DFT results

* SrAu<sub>2</sub>GeO<sub>4</sub> (I222): DFT-r2SCAN atomic volume 16.3 A^3/atom
* Ca<sub>2</sub>TiRh<sub>3</sub> (R-3m): DFT-PBEsol atomic volume 17.9 A^3/atom
* Mn<sub>3</sub>Fe<sub>2</sub>Co<sub>2</sub> (Fmmm): PET-OMat-S (machine-learned potential) atomic volume 11.3 A^3/atom
* CO<sub>2</sub> phase III: PET-OMat-S+D3(BJ) (machine-learned potential) atomic volume 15.2 A^3/atom [experimental value: CO2 (Pa-3): volume 14.82 Å³/atom (150 K, diffraction)]
* Sr<sub>3</sub>MoO<sub>6</sub> (P2<sub>1</sub>/c): DFT-PBEsol atomic volume 14.5 A^3/atom
* Ti6ZnSn (P4/mmm), -1.5% biaxial strain in the (001) plane: DFT-PBEsol atomic volume 16.2 A^3/atom
* Lu2AlNbO7 (Cm): DFT-PBEsol atomic volume 14.1 A^3/atom
* FrCrS2 (R-3m), spins parallel: DFT-PBEsol atomic volume 22.7 A^3/atom
* BaTiAs2O8 (P-3), +4.5% biaxial strain in the (0001) plane: DFT-PBEsol atomic volume 15.2 A^3/atom
* Pb<sub>4</sub>Hg<sub>3</sub>S<sub>6</sub>Se (R3m): DFT-r2SCAN atomic volume 31.5 A^3/atom
* PbGe<sub>3</sub>Te<sub>4</sub> (Cm): DFT-HSE06 atomic volume 29.6 A^3/atom
* LaPd5 (F-43m): r2SCAN+SOC atomic volume 18.0 A^3/atom [experimental value: LaPd5 (P6/mmm): volume 17.97 Å³/atom (diffraction)]
* MgHg<sub>2</sub>STe<sub>2</sub> (Cm), P = 1 GPa: DFT-r2SCAN atomic volume 30.6 A^3/atom
* In5AlP4Sb2 (P3m1): MS1 atomic volume 27.8 A^3/atom
* Mn<sub>12</sub>Si<sub>5</sub> (R32): PET-OMat-S (machine-learned potential) atomic volume 11.7 A^3/atom
* WO<sub>3</sub> (P-42<sub>1</sub>m), under uniaxial strain of -2.4% in the [001] direction: PET-OMat-S (machine-learned potential) atomic volume 14.1 A^3/atom [experimental value: unstrained WO3 (P21/c): volume 13.24 Å³/atom (diffraction)]